DFT results

We ran LDA on the (100) facet of AlCuNi2 (I4/mmm) (3.7 Å thick layer) and found that its work function Φ is 4.9 eV.
We ran HSE06 on the (11-20) facet of Rh3SbZn2 (P-3m1) (8.7 Å thick layer) and found that its N(E) within ~0.2 eV of E_F is 0.320 states/eV per atom.
We ran PET-OMat-S (machine-learned potential) on an Au substitutional on Zn in Cu2Mg3P4Zn2 (P-3m1) (1/8 substitution) and found that its energy of substitution is 0.6 eV.
We ran LDA on Pb substituting for Al (5-fold site) in Al2SiO5 (Pnnm) (1 in 8) (remark: doubtful: it includes the strain energy of another functional's geometry) and found that its energy of substitution is 8.4 eV.
We ran r2SCAN on the (100) surface of In8Al (I4/mmm) (10.1 Å film) and found that its average nearest-neighbor distance ⟨d_NN⟩ is 3.055 angstrom, its slab thickness between the outermost nuclei is 8.270 angstrom and its minimum nearest-neighbour distance is 2.991 angstrom.
We ran r2SCAN+SOC on MgPb4Se5 (C2/m) (remark: doubtful: it includes the strain energy of another functional's geometry) and found that its formation energy per atom is -0.7 eV/atom.
We ran PBEsol on a Cd substitutional on Bi in Bi2Fe (I4/mcm) (1/16 substitution) and found that its energy of substitution is -0.2 eV.
When Ni2Ta5Ti (P-4m2) is calculated with r2SCAN, the N(E) within ~0.4 eV of E_F is 0.730 states/eV per atom, the polycrystalline shear modulus in the Voigt-Reuss-Hill approximation is 102.1 GPa, the Young's modulus (Voigt–Reuss–Hill average) is 262.4 GPa, the elastic constant C11 is 413.2 GPa, the elastic constant C12 is 102.0 GPa and the elastic constant C13 is 104.3 GPa.
When the (110) facet of AsCaZn (C2/m) (11.6 Å thick layer) is calculated with SG4 (remark: doubtful: the gap is so narrow that the bands may be crossed or inverted), the computed energy band gap is 0.1 eV.
When a Pd substitutional on Ag (site 3 of 3) in Ag2Cu (C2/m) (1/24 substitution) is calculated with PBEsol, the N(E) within ~0.4 eV of E_F is 0.297 states/eV per atom.
When a Ta substitutional on vanadium (site 2 of 3) in GaMn6V5 (C2/m) (1/10 substitution) is calculated with vdW-DF2 (remark: doubtful: it includes the strain energy of another functional's geometry), the energy of substitution is 0.1 eV.
When the (100) facet of IrLaPRhSn (P4/nmm) (6.2 Å thick layer) is calculated with LDA, the work function Φ is 4.3 eV.
When the (100) surface of Fe2CoPdNi2 (C2/m) (7.5 Å film) is calculated with MACE-MPA-0 (machine-learned potential), the surface energy γ is 2.0 J m-2.
When the (100) facet of Al5Cu2Ni3 (Cmmm) (8.1 Å thick layer) is calculated with PET-OMat-S (machine-learned potential), the surface energy γ is 1.3 J m-2.
We ran r2SCAN+SOC on a neutral Ti antisite on the Si site in C2SiTaTi2 (P-3m1) (calculated in a cell of 48 atoms) and found that its N(E) within ~0.4 eV of E_F is 0.321 states/eV per atom.
When the (110) facet of Al4Au3Ca2Si2 (Cmmm) (4.1 Å thick layer) is calculated with MS0 (remark: doubtful), the work function Φ is 4.0 eV.
We ran r2SCAN on the (110) facet of Co3FeGa2 (P4/mmm) (8.0 Å thick layer) and found that its net magnetization is 1.0 μ_B/atom.
We ran r2SCAN on the (100) facet of N3TaZr (Pnma) (11.4 Å thick layer) and found that its surface energy γ is 1.2 J m-2.
We ran vdW-DF-C09 on a thin film exposing the (10-10) face of MgRh2 (thickness of about 13 Å, with substitution of the outermost Mg by In) and found that its work function Φ is 4.5 eV.
When Eu2GeSe4 (P2_1) is calculated with HSE06, the maximum local spin moment is 6.946 μB. As measured, it has an ordered moment of 6.92 μB (for Eu, 2.2 K, saturation magnetisation at 5.5 T).
We ran HSE06 on the (010) facet of CaIn2Ni2 (C2/m) (6.0 Å thick layer) and found that its computed energy band gap is 0.0 eV.
We ran r2SCAN on a Ti substitutional on Bi in BiLi2Te4Y (P2/m) (1/4 substitution) and found that its total spin moment m_s of the cell is 1 μB and its maximum local spin moment is 0.998 μB.
When the (100) facet of La3Mn2N5 (Immm) (5.4 Å thick layer) is calculated with LDA (remark: not the ground state; doubtful: the cell's symmetry or starting geometry may have kept it from a lower structure), the work function Φ is 3.6 eV.
When a neutral Sn vacancy in GeHfO8Sn2 (Cmmm) (calculated in a cell of 24 atoms) is calculated with PBEsol+SOC (remark: doubtful: the moment doesn't fit the electron count, so bands are partly filled on this k-mesh), the total spin moment m_s of the cell is 2.157 μB, the maximum local spin moment is 0.387 μB and the maximum magnitude of the site-projected orbital moment is 0.005 μB.
We ran r2SCAN on A15 GeMo3 and found that its a-axis length is 4.935 angstrom. Experimentally, it has a = 4.93 Å (cubic).
When RhNiCu2 (I-4m2) is calculated with LDA (remark: doubtful: it includes the strain energy of another functional's geometry), the formation energy per atom is 0.1 eV/atom.
When a neutral O vacancy (next to 2 Ti) in CaIrO8Ti2 (Cmmm) (calculated in a cell of 24 atoms) is calculated with r2SCAN, the N(E) within ~0.4 eV of E_F is 0.411 states/eV per atom.
We ran HSE06 on the (101) surface of Au5Cu4Ge (P4/mmm) (9.2 Å film) and found that its work function Φ is 4.5 eV.
When Mg2Cd4S5Te (Cm) is calculated with HSE06, the formation energy per atom is -0.9 eV/atom.
We ran PBEsol on a neutral Sc antisite on the Sb site in K2SbScTe4 (P2/m) (32-atom host supercell, chemical potentials taken from the elemental phases) and found that its formation energy E_f is -2.9 eV.
When W6SeS3 (Amm2) is calculated with rVV10, the cell volume per atom is 18 Å³/atom.
We ran r2SCAN on a neutral Si vacancy (site 6 of 11) in C3Si11 (Cm) (calculated in a cell of 42 atoms) (remark: doubtful: a label or description may not fit the structure that was computed) and found that its N(E) within ~0.4 eV of E_F is 0.127 states/eV per atom.